We ran r2SCAN+rVV10 on Rb3NaPb4 [Cmcm] and found that its total magnetic moment per atom is 0.00 μ_B/atom.
We ran r2SCAN+rVV10 on Cd3Ti3O [Fd-3m] and found that its calculated electronic band gap is 0.00 eV.
When MoMn2P12 [C2/c] is calculated with r2SCAN+rVV10, the K0 is 153 GPa.
We ran r2SCAN meta-GGA on Al2MgGeN4(230) [Pmn21] and found that its γ_surf is 2.14 J m-2.
When Ga12Al4AsP15 [R3m] is calculated with r2SCANh, the volume per atom is 20.4 Å^3/atom.
We ran r2SCAN meta-GGA on AlSc2Si2(201) [P4/mbm] and found that its work function is 4.04 eV.
We ran r2SCAN+rVV10 on HgCu2GeTe2Se2 [C2] and found that its volume per atom is 25.4 Å^3/atom.
When TiP2 [Pnma] is calculated with r2SCAN+rVV10, the K0 is 140 GPa.
When HfTm4N5 [I4/m] is calculated with r2SCAN meta-GGA, the shear modulus is 160 GPa and the Young's modulus (Y) is 381 GPa.
When Sn8FeZn7Cu16S32 [I-4] is calculated with r2SCAN meta-GGA (remark: the magnetic order is undecided), the site magnetic moment (max.) is 3.21 Bohr magnetons, the volume magnetization μ0M is 0.04 T and the min(E_non-FM) − EFM is -1 meV per magnetic atom.
We ran r2SCAN meta-GGA on Zr4CN3(01-15) [R-3m] and found that its work function is 2.98 eV.
When Sc4Ni2In5 [Pbam] is calculated with r2SCAN meta-GGA, the total magnetic moment per atom is 0.00 μ_B/atom.
When B20 CrGe(100) [P213] is calculated with DFT (PBEsol), the work function is 4.35 eV.
We ran HSE06 hybrid DFT on TaCaO2N [Pmc21] and found that its calculated electronic band gap is 2.68 eV. In experiments on TaCaO2N (perovskite, Pnma), the band gap is 2.4 eV.
When the (10-1) surface of Sr2FeIrO6 [P-1] is calculated with r2SCAN meta-GGA, the γ_surf is 1.32 J m-2.
We ran r2SCAN+rVV10 on NdNb2O6F [Imma] and found that its E_f is -3.27 eV per atom.
When Al2Fe3Ge [P63/mmc] is calculated with r2SCAN+rVV10, the E_f is -0.15 eV per atom.
We ran r2SCAN+U on Sr16Mn7GeMo8O48 [P-1] and found that its volume per atom is 12.9 Å^3/atom.
We ran r2SCAN meta-GGA on MgZn [Pmma] and found that its density ρ is 4.31 g cm⁻³, its decomposition energy (negative if stable) is 46 meV per atom, its cohesive energy per atom is 1.67 eV per atom and its electronic DOS g(EF) is 0.27 per eV per atom.
When VCa17Ba9O27 [P3m1] is calculated with r2SCAN0, the E_f is -2.95 eV per atom.
When Li3TaO4 [P2/c] is calculated with DD-r2SCANH with spin-orbit coupling, the calculated electronic band gap is 7.56 eV. When Li3TaO4 (alloy, Fm-3m) is measured, the band gap is 4.65 eV.
We ran r2SCAN meta-GGA on KBa2Nb3O9 [P-3m1] and found that its E_f is -3.03 eV per atom.
We ran HSE06 hybrid DFT on LiGaC2O6 [R-3] and found that its calculated electronic band gap is 5.88 eV.
When AgSc3N [I4/mcm] is calculated with r2SCANh, the density ρ is 4.98 g cm⁻³ and the decomposition energy (negative if stable) is -28 meV per atom.
We ran RPBE on Co2Tb3Ge4(001) [C2/m] and found that its S adsorption energy (RPBE) is -2.59 eV.
When Cu2Al2SeS3 [C2] is calculated with r2SCAN meta-GGA, the E_f is -0.91 eV per atom.
We ran r2SCAN+rVV10 on CsCl-type RhHf(211) and found that its γ_surf is 2.07 J m-2.
When interstitial F in CaNbB4 [P6/mmm] is calculated with DFT (PBEsol), the binding energy (BE) of one additional F atom is 1.13 eV, the relaxation volume of one F interstitial is 10.1 Å3 and the net spin moment change of the simulation cell after inserting one fluorine atom is 0.00 Bohr magnetons.
We ran HSE06 hybrid DFT on CsMgScTe3 [Cmcm] and found that its calculated smallest direct gap is 2.10 eV and its calculated band-gap energy (incl. SOC) is 1.72 eV.
We ran r2SCAN meta-GGA on the (100) surface of BaPdIn [Pbcm] and found that its γ_surf is 0.45 J m-2.
When SnZn8Ag16Si7O32 [P1] is calculated with r2SCAN meta-GGA, the density ρ is 6.04 g cm⁻³, the decomposition energy (negative if stable) is 37 meV per atom and the cohesive energy per atom is 4.41 eV per atom.
When Be3Nb3B [Cmcm] is calculated with r2SCAN meta-GGA, the E_f is -0.40 eV per atom.